Simulation summary

## InGaPAs (R3m)
r²SCAN+D3(BJ) results
remark: doubtful: it includes the strain energy of another functional's geometry
E_f: -0.40 eV per atom

## monoclinic HfO2 (P21/c)
GGA-PBE results
remark: doubtful: it includes the strain energy of another functional's geometry
E_f: -3.57 eV per atom
measured: formation enthalpy = -1113 kJ/mol, or -3.845 eV/atom (monoclinic, 298 K)

## HfPtS2Te2 (Cm)
GGA-PBEsol results
E_f: -0.75 eV per atom

## gamma-tungstic oxide
GGA-PBEsol results
E_f: -2.21 eV per atom
measured: formation enthalpy = -842.9 kJ/mol

## tetragonal Bi₃TiAl₂O₉ (#123)
SCAN results
remark: doubtful: it includes the strain energy of another functional's geometry
E_f: -2.21 eV per atom

## orthorhombic TmNiGe₃ (#65)
GGA-PBE results
E_f: -0.54 eV per atom

## orthorhombic Zr₂Mo₂InTe₈ (#44)
MACE-MPA-0 (machine-learned potential) results
E_f: -0.49 eV per atom

## Cd2HgZnS4 (P3m1), P3m1 order with 30% unlike pairs
GGA-PBE results
remark: doubtful: it includes the strain energy of another functional's geometry
E_f: -0.55 eV per atom

## orthorhombic PbAl₂HfO₆ (#44)
GGA-PBE results
E_f: -2.61 eV per atom

## trigonal In₂AlAsSb₂ (#156)
GGA-PBEsol results
E_f: -0.13 eV per atom

## rhombohedral ordered Sc₀.₅Ga₀.₅N (#166)
DFT-LDA results
remark: doubtful: it includes the strain energy of another functional's geometry
E_f: -1.56 eV per atom

## hexagonal Cu₃S₂Se (#187)
DFT-LDA results
remark: doubtful: it includes the strain energy of another functional's geometry
E_f: -0.24 eV per atom